tetragonal YWO3N (#76) | HSE06, on the structure from r2SCAN, of the electrons alone, at long wavelengths | HSE06 birefringence: 0.039 | HSE06 refractive index: 2.148
GeAs2Se3 (P41212) | HSE06, on the structure from r2SCAN+rVV10, of the electrons alone, at long wavelengths | HSE06 birefringence: 0.138 | HSE06 refractive index: 2.799
trigonal YThO2N (#156) | HSE06, on the structure from r2SCAN, of the electrons alone, at long wavelengths | HSE06 birefringence: 0.075 | HSE06 refractive index: 2.260
monoclinic Ca2Ti3O8 (#12) | HSE06, on the structure from r2SCAN, of the electrons alone, at long wavelengths | HSE06 birefringence: 0.275 | HSE06 refractive index: 2.017
half-Heusler ZrRuTe | HSE06, on the structure from r2SCAN+rVV10, of the electrons alone, at long wavelengths | HSE06 birefringence: 0.000 | HSE06 refractive index: 3.793
monoclinic TeSeO4 (#4) | HSE06, on the structure from r2SCAN+rVV10, of the electrons alone, at long wavelengths | HSE06 birefringence: 0.215 | HSE06 refractive index: 2.129
LiBO2 (P21) | HSE06, on the structure from r2SCAN, of the electrons alone, at long wavelengths | HSE06 birefringence: 0.140 | HSE06 refractive index: 1.558
monoclinic MgIrSbS3 (#4) | HSE06, on the structure from r2SCAN+rVV10, of the electrons alone, at long wavelengths | HSE06 birefringence: 0.120 | HSE06 refractive index: 3.181
monoclinic ordered Sr0.5Ca0.5O2 (#12) | HSE06, on the structure from r2SCAN, of the electrons alone, at long wavelengths | HSE06 birefringence: 0.087 | HSE06 refractive index: 1.736
monoclinic KAsP2O7 (#15) | HSE06, on the structure from r2SCAN, of the electrons alone, at long wavelengths | HSE06 birefringence: 0.118 | HSE06 refractive index: 1.610
hexagonal tin(II) telluride (#186) | HSE06, on the structure from r2SCAN+rVV10, of the electrons alone, at long wavelengths | HSE06 birefringence: 1.632 | HSE06 refractive index: 4.076; vs experimental value: SnTe (Fm-3m): refractive index 6.5 (at 1000 nm, 298 K)
orthorhombic LiPtSbS3 (#19) | HSE06, on the structure from r2SCAN+rVV10, of the electrons alone, at long wavelengths | HSE06 birefringence: 0.273 | HSE06 refractive index: 2.971
monoclinic SbS2 (#12) | HSE06, on the structure from r2SCAN+rVV10, of the electrons alone, at long wavelengths | HSE06 birefringence: 0.904 | HSE06 refractive index: 3.160
triclinic NaAsP2O7 (#1) | HSE06, on the structure from r2SCAN, of the electrons alone, at long wavelengths | HSE06 birefringence: 0.091 | HSE06 refractive index: 1.697
PbSe (Cmcm) | HSE06, on the structure from rev-vdW-DF2, of the electrons alone, at long wavelengths | HSE06 birefringence: 0.822 | HSE06 refractive index: 3.832; vs experimental value: PbSe (rock-salt, Fm-3m): refractive index 4.85 (near infrared)
monoclinic Ti6Sn7O26 (#15) | HSE06, on the structure from r2SCAN, of the electrons alone, at long wavelengths | HSE06 birefringence: 0.018 | HSE06 refractive index: 2.148
BBi (P63mc) | HSE06, on the structure from r2SCAN+rVV10, of the electrons alone, at long wavelengths | HSE06 birefringence: 0.127 | HSE06 refractive index: 3.667
two-layer pseudowollastonite (calcium metasilicate) | HSE06, on the structure from r2SCAN, of the electrons alone, at long wavelengths | HSE06 birefringence: 0.039 | HSE06 refractive index: 1.621; vs experimental value: refractive index 1.611 (pseudowollastonite, at 589 nm); CaSiO3 (wollastonite, triclinic, P-1): size of the birefringence 0.014 (at 589 nm, natural mineral)
GdAlNb2O6 (C2) | HSE06, on the structure from r2SCAN, of the electrons alone, at long wavelengths | HSE06 birefringence: 0.809 | HSE06 refractive index: 2.530
CaNb2O6 (Pnma) | HSE06, on the structure from r2SCAN, of the electrons alone, at long wavelengths | HSE06 birefringence: 0.246 | HSE06 refractive index: 2.153; vs experimental value: CaNb2O6 (Pbcn): refractive index 2.19 (along c, immersion in S-Se melts)
Tl4PdI6 (P4/mnc) | HSE06, on the structure from r2SCAN+rVV10, of the electrons alone, at long wavelengths | HSE06 birefringence: 0.224 | HSE06 refractive index: 2.515
orthorhombic Li2BeSi4C8 (#44) | HSE06, on the structure from r2SCAN, of the electrons alone, at long wavelengths | HSE06 birefringence: 0.125 | HSE06 refractive index: 2.044
TiO(SeO3) (P212121) | HSE06, on the structure from r2SCAN+rVV10, of the electrons alone, at long wavelengths | HSE06 birefringence: 0.079 | HSE06 refractive index: 2.064
Bi2Ti2O7 (P212121) | HSE06, on the structure from r2SCAN+rVV10, of the electrons alone, at long wavelengths | HSE06 birefringence: 0.043 | HSE06 refractive index: 2.444